DFT results

| Crystal | Symmetry | Theory | Remark | Volume per atom [Å³/atom] | measured |
|---|---|---|---|---|---|
| tetragonal AgMgBaGe2 | I-4m2 | PET-OMAD-S (machine-learned potential) | - | 23 | - |
| tetragonal Ni4Fe5Mn | P4mm | MEAM (force field) | - | 12 | - |
| trigonal In2NiPt3La2 | P3m1 | r2SCAN meta-GGA | - | 22 | - |
| hexagonal PtSc6Se2 | P-62m | SevenNet-0 (machine-learned potential) | - | 20 | - |
| monoclinic Fe2TiZrH2 | C2/m | SOGGA11 | - | 11 | - |
| orthorhombic Sn3NiFe2 | Cmmm | r2SCAN meta-GGA | doubtful | 18 | - |
| orthorhombic MoHfSi | Pnma | SevenNet-l3i5 (machine-learned potential) | - | 17 | - |
| rhombohedral Sn6B3O9BrCl2 | R3 | SevenNet-0 (machine-learned potential) | - | 19 | - |
| monoclinic Co4CrMn3Ge4 | C2/m | r2SCAN meta-GGA | - | 13 | - |
| tetragonal Pb2Pd | I4/mcm | MACE-MPA-0 (machine-learned potential) | - | 24 | volume 22.95 Å³/atom (diffraction) |
| V3CrPt4 | I4/mmm | DFT-LDA | - | 13 | - |
| HfTiCu | I4mm | DFT (PBEsol) | - | 16 | - |